First-principles data

Experimentally, Si0.75Ge0.25 (diamond-type random alloy, Fd-3m) has a highest zone-centre phonon of 502 cm⁻¹ (film, 300 K, Raman scattering). With DFT (PBEsol), we obtain for Ge1 Si3 (P3m1) (remark: without LO-TO splitting) an ω_max(Γ) of 490 1/cm.
Calculations on MoCu2Al (F-43m) with DFT (PBEsol) (remark: without LO-TO splitting) yield an ω_max(Γ) of 312 1/cm.
Calculations on AlB2-type yttrium diboride with DFT (PBEsol) (remark: without LO-TO splitting) yield an ω_max(Γ) of 626 1/cm.
Calculations on TiNb2Ru3 (P4/mmm) with MACE-MPA-0 (machine-learned potential) (remark: without LO-TO splitting) yield an ω_max(Γ) of 262 1/cm.